Within G0W0 from HSE06, CsSmGeSe4 (space group P2_12_12_1, #19) (using the r2SCAN-rVV10 relaxed structure) (remark: 4f levels left out) is found to have a computed energy band gap of 3.35 eV. Measurements on it find a band gap of 2.2 eV (orthorhombic).

vacancy-ordered double perovskite cesium tellurium bromide (space group Fm-3m, #225) was studied in r2SCAN+D3, where its computed energy band gap equals 2.16 eV. In experiments on it, the optical gap is 2.2 eV (optical).

La3CuGeSe7 (space group P63) was studied in PBE0, where its computed energy band gap equals 2.90 eV. Experiment gives La3CuGeSe7 (P63) a band gap of 2.0 eV (hexagonal, approximate value).

Within G0W0 from HSE06, chromium(III) oxychloride (space group Pmmn, #59) (structure optimized with r2SCAN+rVV10+U) is found to have a computed energy band gap of 4.13 eV. When it is measured, the band gap is 2.8 eV.

Within DFT-HSE06, cesium tin iodide (space group Pnma, #62) (using the r2SCAN-rVV10 relaxed structure) (remark: it relaxed far from the starting structure) is found to have a computed energy band gap of 1.06 eV.

Tl2SnS3 (space group C2/m) (on the r2SCAN+rVV10 structure) was studied in HLE17, where its computed energy band gap equals 1.20 eV. Measurements on Tl2SnS3 (C2/m) find a band gap of 1.44 eV (monoclinic).

Within r2SCANh, brannerite-type magnesium metavanadate is found to have a computed energy band gap of 3.95 eV.

Within G0W0 from r2SCAN, plus r2SCAN's shift by spin-orbit coupling, zircon-type yttrium arsenate (based on the r2SCAN crystal structure) is found to have a computed energy band gap of 7.19 eV.

cesium tin(IV) iodide (space group Fm-3m, #225) was studied in PBE+D3, where its computed energy band gap equals 0.00 eV.

Within r2SCAN0, omeiite (OsAs2) is found to have a computed energy band gap of 2.07 eV. Experimentally, it has an optical gap of 0.9 eV (298 K, approximate, diffuse reflectance).

Within LC-ωPBE, alpha-bismuth tantalate (based on the r2SCAN crystal structure) is found to have a computed energy band gap of 9.58 eV. When BiTaO4 (phase not stated) is measured, the band gap is 2.7 eV.

Within LC-ωPBE, GdCd4O(BO3)3 (space group Cm, #8) (based on the r2SCAN crystal structure) is found to have a computed energy band gap of 9.24 eV.